Computed values

crystal  symmetry  measured  functional  result
Tl2O  Fm-3m, #225  -  GGA-PBE  total magnetic moment per atom 0.00 Bohr magnetons per atom
W5B4  P-4m2, #115  -  r²SCAN  volume 11.0 Å3/atom
GdZn2  Imma, #74  -  r²SCAN  volume 20.1 Å3/atom
Cu2NiO4  C2/c, #15  -  r2SCAN+U  current spin polarization along the optimal direction 0.0 %; maximum altermagnetic spin splitting 0.00 eV; mean altermagnetic band splitting 0.000 eV
Ba3Mg4Ir4  I-43m, #217  -  r²SCAN  volume 24.9 Å3/atom
ordered K2RuTa0.5Nb0.5O6  P4/mmm, #123  -  r2SCAN+rVV10  volume 12.1 Å3/atom
TiNiCu  I4mm, #107  -  GGA-PBE  crystallographic density Dx 7.24 g/cm3; E_hull (compound itself excluded from the hull) -29 meV atom⁻¹; energy of cohesion 4.84 eV per atom; density of states at the Fermi level 0.49 per eV per atom
Rb2AlNbO5  P-6m2, #187  -  r²SCAN  E_f -2.71 eV per atom
CsSO3F  R3m, #160  -  HSE  volume 21.8 Å3/atom
Ti2VCo3B3  Amm2  -  r²SCAN  E_f -0.66 eV per atom
HeNaCl  F-43m, #216  -  PBE0  calculated Eg 7.60 eV
Ra2BiTaO6  Fm-3m  -  HSE06 with spin-orbit coupling  ΔEg (smallest vertical gap minus band gap, HSE06 with SOC) 0.00 eV; Eg(HSE06) − Eg(HSE06+SOC) 0.75 eV
YCoAl  Cmcm  -  GGA-PBE  crystallographic density Dx 5.56 g/cm3; E_hull (compound itself excluded from the hull) 69 meV atom⁻¹; energy of cohesion 4.60 eV per atom; density of states at the Fermi level 0.95 per eV per atom
kieserite-type MgSeO4·H2O  -  -  r²SCAN  G 28 GPa; E 72 GPa
NiO  Fm-3m, #225  band gap 3.7 eV (rock salt)  HSE  bandgap calculated with the HSE06 hybrid functional 4.54 eV
YB3O6  C2, #5  -  r²SCAN  volume 8.5 Å3/atom
VClF2  Cc, #9  -  r2SCAN+U  bulk modulus K 51 GPa
LiHSO4  P1  -  r2SCAN+rVV10  volume 10.0 Å3/atom
Sr3SnSe4  Cmc21, #36  -  DD-RSH-CAM with spin-orbit coupling  calculated Eg^dir − Eg (DD-RSH-CAM) 0.00 eV
heterosite FePO4  -  -  HSE  band gap narrowing due to parallel spin alignment (HSE06) 0.42 eV; HSE06 band gap Eg for ferromagnetic ordering 2.91 eV
As2TeSe2  Cmc21  -  r2SCAN+rVV10  volume 29.2 Å3/atom
AgAlCl4  I-4  -  r2SCAN+rVV10  crystallographic density Dx 2.88 g/cm3; E_hull (compound itself excluded from the hull) 11 meV atom⁻¹; energy of cohesion 3.48 eV per atom
Li2CoAlO4  P4122, #91  -  r2SCAN+U  E_f -2.37 eV per atom
triclinic CaGe2O5  -  volume 11.35 Å³/atom (diffraction)  GGA-PBE  volume 11.8 Å3/atom